{"formula": "orthorhombic distrontium silicide", "sg": "Pnma", "xc": "r²SCAN", "volume [Å³ per atom]": 33, "observed": "volume = 33.35 Å³/atom (diffraction)"}
{"formula": "NaNb2O4", "sg": "Pmm2", "case": "no spin", "xc": "r²SCAN", "volume [Å³ per atom]": 13}
{"formula": "NbPdCu3S4", "sg": "P-43m", "xc": "GGA-PBE", "volume [Å³ per atom]": 19}
{"formula": "Cr2Mn3Si3O12 garnet", "xc": "r2SCAN+U", "volume [Å³ per atom]": 10, "observed": "volume = 10.22 Å³/atom (diffraction)"}
{"formula": "Cs2SiF6", "sg": "P-3m1", "xc": "r²SCAN", "volume [Å³ per atom]": 19, "observed": "Cs2SiF6 (Fm-3m): volume = 19.52 Å³/atom (diffraction)"}
{"formula": "MnCoCs2S4", "sg": "C2/c", "xc": "r²SCAN", "volume [Å³ per atom]": 29}
{"formula": "CoReB", "sg": "Pnma", "case": "ISPIN = 1", "xc": "r²SCAN", "volume [Å³ per atom]": 10, "observed": "CoReB (Pnma): volume = 9.94 Å³/atom (diffraction)"}
{"formula": "ditellurium pentoxide (Te2O5)", "sg": "P2_1", "xc": "GGA-PBE", "volume [Å³ per atom]": 15, "observed": "volume = 13.85 Å³/atom (diffraction)"}